Computed values

YTiZr₂ in P3m1, trigonal by PBE -> density of states within about 0.4 eV of the Fermi level 1.326 states/eV per atom
wurtzite mercuric selenide by r²SCAN+rVV10 -> elastic constant C44 10.21 GPa, Poisson's ratio (Hill average) 0.393, longitudinal speed of sound in a polycrystal 2.943 km/s, transverse speed of sound in a polycrystal 1.238 km/s, elastic Debye temperature 135.2 K [experiment: HgSe (F-43m): Poisson's ratio = 0.361 (isotropic average of measured elastic constants); HgSe (sphalerite, F-43m): Debye temperature = 153 K (0 K)]